DFT results

According to PBEsol, rock salt PbSe has a volume of 28 Å³/atom. In the lab, it shows a volume of 28.45 Å³/atom (120 K, diffraction). At the r2SCAN level, hexagonal CW (space group #187) (under biaxial strain of +1.5% in the (0001) plane) shows a volume of 11 Å³/atom. As measured, unstrained CW (P-6m2) has a volume of 10.38 Å³/atom (300 K, diffraction). At the PBE level, a two-dimensional (2D) nanosheet of SSeSn (remark: doubtful) shows an ionization energy of 5.5 eV. At the LDA level, Al₂GaO₆Sc (space group #146) (under biaxial strain of -1.5% in the (0001) plane) shows a mean electron mass of 0.46 m_e. At the PBE+D3(BJ) level, MoNb₂Se₈W (space group #25) shows an energy of formation of -0.7 eV/atom. At the MACE-MPA-0 (machine-learned potential) level, Ag₃Co (space group #44) shows a bulk modulus of 101 GPa. According to PBEsol, hexagonal diamond Si (space group #194) has a computed band gap of 0.3 eV. Experiment gives Si (P63/mmc) an optical gap of 1.2 eV (4H, single crystal). According to PBE+U, CrGe₂O₈Sr₂ (space group #100) has a volume of 15 Å³/atom. At the PBE+D3(BJ) level, BiInSb₂Te₆ (space group #8) (under uniaxial strain of +2% in the [010] direction, other dimensions fixed) shows a mean distance to the nearest neighbour of 3.012 Å, a shortest distance from Sb to its first shell of neighbours of 2.945 Å and a longest distance from Sb to its first shell of neighbours of 3.252 Å. According to PBE, CoFeNi (space group #107) has a volume of 11 Å³/atom. According to rSCAN, GePt₂SiTi₂ (space group #31) (remark: doubtful: the average over energy may be far from the value at the Fermi level itself, and can even change the other way) has a density of states within about 0.4 eV of the Fermi level of 0.393 states/eV per atom. According to SevenNet-l3i5+D3(BJ) (machine-learned potential), rock salt OZn (space group #225) (+1% strain applied along the [110] axis) has an energy relative to the unstrained cell of 0.552 meV/atom and a uniaxial stress, positive in tension of 1.765 GPa. According to PBEsol, Al₂GaInO₆ (space group #8) (under biaxial strain of +3% in the (010) plane) has a longest distance from O to its first shell of neighbours of 2.222 Å and a strain normal to the (010) plane of -1.569 %. At the PBEsol level, Al₃In₂N₇Sc₂ (space group #160) (under biaxial strain of -3% in the (0001) plane) shows a strain normal to the (0001) plane of 1.218 %. At the PET-OMat-S (machine-learned potential) level, Cu₂MnNi₂ (space group #139) (remark: without LO-TO splitting) shows a top optical phonon of 271 cm-1. According to PBE, Ba₂HfO₆V (space group #123) (at the lattice parameters of Ba₂TiVO₆) has a density of states within about 0.2 eV of the Fermi level of 0.235 states/eV per atom, a spin polarisation near the Fermi level of 98.87 % and a largest spin moment on one atom of 0.931 μB. According to PBEsol, Ge3Si3N8 (space group R3) has a computed band gap of 2.9 eV. At the HSE06@PBE level, CLYC (Cl₆Cs₂LiY) (-2.4% strain applied along the [001] axis) shows a computed band gap of 6.5 eV. When unstrained Cl6Cs2LiY (Fm-3m) is measured, the band gap is 7.5 eV (estimate from optical spectroscopy). At the PBEsol level, Ag₆CrGeS₈ (space group #6) (under biaxial strain of +1% in the (010) plane) shows a lattice constant a of 6.618 Å, a lattice constant b of 7.562 Å, a lattice constant c of 6.788 Å, a density of 5.027 g/cm³, a mean distance to the nearest neighbour of 2.280 Å and a shortest distance from S to its first shell of neighbours of 2.085 Å. At the HSE06 level, CuH₃K (space group #140) (under biaxial strain of -1.5% in the (001) plane) shows a computed band gap of 0.0 eV. At the SevenNet-l3i5 (machine-learned potential) level, AgAlSb4O12 (space group P2/m) shows a bulk modulus of 125 GPa. At the PBEsol level, AlInSb₂ (space group #115) (under biaxial strain of +1.5% in the (001) plane) shows a volume of 32 Å³/atom. At the PBEsol level, Cr₄NbTa (space group #216) (under biaxial strain of -2% in the (001) plane) shows a density of 10.09 g/cm³, a mean distance to the nearest neighbour of 2.517 Å, a shortest distance from Nb to its first shell of neighbours of 2.798 Å, a longest distance from Nb to its first shell of neighbours of 2.955 Å and a strain normal to the (001) plane of 2.388 %. According to PBEsol, C₃Si (space group #160) (under biaxial strain of -0.75% in the (0001) plane) has a volume of 8 Å³/atom.